Computed values

- Mn1 Ni1 O8 Te2 (space group No. 164): DFT-HSE06 (remark: doubtful: the run may have ended in a false, metastable or unconverged electronic or spin state) heat of formation -0.81 eV/atom
- PtPd2Cu9 (space group I4/mmm), I4/mmm order with 56% unlike pairs: DFT-PBEsol heat of formation -0.11 eV/atom
- Au1 Cd1 Sc1 (space group No. 189): DFT-HSE06 heat of formation -0.59 eV/atom
- D022 VPt<sub>3</sub>: DFT-r2SCAN heat of formation -0.52 eV/atom; vs experiment: formation enthalpy -110 kJ/mol (direct synthesis calorimetry at 1473 K)